Computed values

compound  symmetry  system  theory  result  lab value
Na4Zr2Si3O12  R-3c  -  r2SCAN meta-GGA  volume 12.9 Å³/atom  volume 12.87 Å³/atom (diffraction)
Ti₃Cr₃BP₂  No. 189  -  r2SCAN meta-GGA  density 5.60 g/cm³; energy above competing phases 27 meV/atom; cohesive energy 4.99 eV/atom; states at Fermi level 0.64 per eV per atom  -
GeO₂  No. 141  NSP calculation  r²SCAN+U  energy of formation -1.83 eV/atom  GeO2 (amorphous): formation enthalpy -128.4 kcal/mol (298 K)
NaSnSb  P63mc  -  HSE06 hybrid DFT  volume 32.0 Å³/atom  -
KCo₂F₇  No. 12  -  r²SCAN+U  volume 12.5 Å³/atom  -
Cs4SnF6  Imm2  -  r²SCAN+rVV10  density 4.48 g/cm³; energy above competing phases 57 meV/atom; cohesive energy 3.87 eV/atom  -
MgNiRe₂O₆  No. 146  -  r²SCAN+U  net moment 0.20 μB/atom  -
Ba₂NiAs₂  No. 72  -  r2SCAN meta-GGA  energy of formation -0.96 eV/atom  -
Sc2Ir5BeB2  P4/mbm  -  DFT (PBE)  net moment 0.00 μB/atom  -
PbFe₂Se₄  No. 87  -  r²SCAN+rVV10  net moment 0.00 μB/atom  -
KCaCl₃  No. 161  -  r2SCAN meta-GGA  density 2.08 g/cm³; energy above competing phases 14 meV/atom; cohesive energy 3.92 eV/atom  KCaCl3 (chlorocalcite (orthorhombic), Pnma): density 2.16 g/cm³
ThMgNi4  F-43m  -  r2SCAN meta-GGA  energy of formation -0.35 eV/atom  -
AgCrSe2  Fd-3m  transition: Curie  r²SCAN fit to orders  Curie-Weiss temperature by the fit to orders 213 K  AgCrSe2 (R3m): Curie-Weiss temperature 75 K (from the magnetic susceptibility, on a single crystal)
CsFeSe₂  No. 46  -  r2SCAN meta-GGA  largest atomic moment 3.42 μB; magnetisation 0.00 T; lead of parallel spins over the best other order -499 meV per magnetic atom  -
LaAg₃(PO₄)₃  No. 226  -  r2SCAN meta-GGA  energy of formation -1.94 eV/atom  -
RbLu₂TaO₆  No. 4  -  r²SCAN+rVV10  volume 13.2 Å³/atom  -
hexagonal BaF₂  -  -  DD-r²SCANH with spin-orbit coupling  excess of the least direct gap over the band gap by DD-r2SCANH 0.20 eV  -
CoMn2Fe3O8  P-1  -  r2SCAN meta-GGA  net moment 0.50 μB/atom  -
Ge₅Sb₂Te₅  No. 8  -  r²SCAN+D4  energy of formation -0.02 eV/atom  -
EuTaO₂N  No. 123  -  r2SCAN meta-GGA  volume 13.1 Å³/atom  -
Y₅P₄  No. 87  -  r2SCAN meta-GGA  density 4.22 g/cm³; cohesive energy 5.45 eV/atom; states at Fermi level 0.254 per eV per atom  -
K₂EuNbO₄S  No. 129  -  the free ion's multiplets  free f ion's effective moment at 300 K 3.1 μB  -
Ho5Tl3  Pnma  -  r2SCAN meta-GGA  density 10.52 g/cm³; energy above competing phases 7 meV/atom; states at Fermi level 0.82 per eV per atom  -
Hf₂Ir₅Cu  No. 139  -  DFT (PBE)  energy of formation -0.67 eV/atom  -